Calculated properties

Formula, Space group, System, Theory, Remark, Atomic volume [A^3/atom], experiment
gallium aluminum nitride (Ga5AlN6), "Cmmm, #65", -, MACE-MPA-0 (machine-learned potential), -, 9.5, -
TlVTe3, C2221, -, PBEsol, -, 27.8, -
Li-Ga compound Li3Ga, "Fm-3m, #225", "(110) biaxial strain, ε = -3.6%", HSEsol, -, 14.7, -
InAl2P2As, I-4m2, -, PBEsol, -, 22.8, -
As2 B1 In5 Sb4, "P3m1, #156", -, r²SCAN, -, 30.7, -
hafnium molybdenum nitride (Hf2MoN3), "Immm, #71", -, HSE06, -, 11.1, -
Hg2 Mg2 S3 Se1, "Pmm2, #25", -, HSE06, -, 25.1, -
potassium rubidium platinum hydride (KRb3Pt2H4), "P-4m2, #115", -, PBEsol, -, 25.3, -
ordered Mg0.5Cd0.5Te, "I-42d, #122", -, PET-OMAD-S (machine-learned potential), -, 33.8, -
G-phase MnAl12, -, -, HSE06, -, 15.7, -
francium bismuth fluoride (FrBiF6), "R-3, #148", -, PBEsol, doubtful: two programs disagree under PBEsol, 20.2, -
C6 Si5 W1, "C222, #21", -, r2SCAN+SOC, -, 10.9, -
chalcopyrite MgGeAs2, -, -, r²SCAN, -, 24.7, -
zirconium titanium vanadium oxide (ZrTiVO), "Immm, #71", -, LDA, -, 13.3, -
hafnium zirconium ruthenium nitride (HfZr2RuN4), "P-6m2, #187", -, PET-MAD-S 1.6 (machine-learned potential), -, 11.3, -
ordered Sn0.6Si0.3Ge0.1, "R3m, #160", uniaxial strain ε = -1% along [11-20], r2SCANh, -, 28.6, -
ordered Ge0.75Si0.25, "P-4m2, #115", uniaxial strain ε = +3% along [001], r²SCAN, -, 22.4, -
C5 Si2 Ti1 W2, "R3m, #160", uniaxial strain ε = +2% along [0001], HSE06, -, 11.9, -
TaP, Cmcm, -, r²SCAN, -, 15.4, -
Ba-Y-Li-Ag compound Ba2Y2Li3Ag, "I4mm, #107", -, SevenNet-l3i5 (machine-learned potential), doubtful: it relaxed to a cell whose proportions differ from the given one's by over 8%, 32.4, -
Se2 Ta1 Te2 W1, "P3m1, #156", -, rev-vdW-DF2, -, 24.5, -
Y-Au-Al compound YAu2Al2, "I4/mmm, #139", -, r²SCAN, -, 19.6, -
yttrium scandium indium nitride (YScInN3), "I4mm, #107", -, PBEsol, -, 12.7, -
gallium niobium oxide (GaNbO4), "I-4m2, #119", -, SCAN+rVV10, -, 12.1, GaNbO4 (C2): volume = 12.59 Å³/atom (diffraction)
In4BAs4Sb, R3m, at 3 GPa, PBEsol, -, 25.2, -
Mo-Ir-Zn compound MoIr2Zn, "Cmmm, #65", -, MACE-MPA-0 (machine-learned potential), -, 14.5, -
Sc4Sb3Se, Pmm2, -, HSE06, -, 24.6, -
Sr2CaBN3, P4/mmm, -, PBEsol, -, 16.2, -
Na3SeF, Pm-3m, -, r²SCAN, -, 17.9, -
Cl1 F5 Fr2 Ga1 Na1, "I4mm, #107", -, PBEsol, -, 19.6, -
cesium rubidium sodium sulfide (CsRbNa2S2), "P4mm, #99", -, PBEsol, -, 28.4, -
Ti-Al compound TiAl5, "Amm2, #38", -, WC, -, 16.1, -